crystal; symmetry; case; theory; remark; volume [Å³/atom]; measured
Ni2KS2; I4/mmm; -; HSE06; doubtful: it relaxed to a cell whose proportions differ from the given one's by over 8%; 18.5; volume = 18.44 Å³/atom (diffraction)
La2FeCoO6; R-3; -1.5% uniaxial strain along [0001]; r2SCAN; -; 11.4; -
RuNb3C2N2; P3m1; -; SevenNet-l3i5 (machine-learned potential); -; 11.2; -
GaO; P41212; -; MACE-MPA-0+D3(BJ) (machine-learned potential); -; 16.0; -
NbZrGe2; P-6m2; at 5 gigapascals; r2SCAN; -; 18.5; -
SiHBr3; P63; at 4 gigapascals; vdW-DF-cx; -; 22.8; -
In2AgAu2Pd3; R3m; -; PBEsol; -; 16.7; -
Pd5Ni2Si2Ge2; P3m1; -; LDA; -; 14.2; -
Pb6SiSe8; F-43m; -; r2SCAN; -; 39.3; -
Pt4MoS6Se4; P3m1; -; rev-vdW-DF2; -; 19.4; -
Pt3NiZr4Ge4; Pm; +3% strain applied along the [010] axis; PBEsol; -; 16.6; -
Cs2PdTe2; Immm; -; PBEsol; -; 37.1; -
FeTi2N; R-3m; -; HSE06; -; 12.3; -
Zn3Hg3Se4Te2; P3m1; (0001) plane strained biaxially by +2%; PET-MAD-S 1.6 (machine-learned potential); -; 28.7; -
In2HgCu2S5; Cm; -; r2SCAN; -; 22.1; -
Pb2Be2SSe3; P3m1; -; HSE06; -; 25.0; -
Nb2FeS6; Cm; +0.8% strain applied along the [010] axis; PET-OMat-S+D3(BJ) (machine-learned potential); -; 17.4; -
Mg4SSe3; Amm2; +1.2% biaxial strain in the (001) plane; PET-OMAD-S (machine-learned potential); -; 25.3; -
NiIr2W3; P4/mmm; -; r2SCAN+rVV10; -; 14.2; -
C10H8N2; P21/c; +2% strain applied along the [001] axis; rVV10; -; 10.1; unstrained C10H8N2 (P21/c): volume = 10.67 Å³/atom (100 K, diffraction)
OsNb8; I4/mmm; -; PET-OMat-S (machine-learned potential); -; 17.8; -
Au2CdSiS3Te; Cm; -; PBEsol; -; 22.8; -
C9H4IN3S2; P21/c; -; HSE06+D3; -; 14.3; -
CTe2; Pbcn; (001) plane strained biaxially by -1.6%; HSE06+D3; -; 37.8; -
Al2WCo2; I4/mmm; -; PBEsol; -; 13.2; -
Ni4Pt7; P-1; (010) plane strained biaxially by +1%; PBEsol; -; 13.7; -
Pt3SSe5; P31m; +0.5% strain applied along the [11-20] axis; r2SCAN+D3(BJ); -; 20.6; -
Sn3SeTe2; P-3m1; +0.5% strain applied along the [0001] axis; PET-OMAD-S (machine-learned potential); -; 29.4; -
InAl2AsSb2; Cm; -; r2SCAN; -; 28.8; -
CrP2; P-6m2; -; PBEsol; -; 13.9; -
Co3NiCa4; Pmm2; -; PET-OMat-S (machine-learned potential); -; 22.3; -
C4H9NO4Se; Pc; at 3 gigapascals; MACE-MPA-0+D3(BJ) (machine-learned potential); -; 9.1; -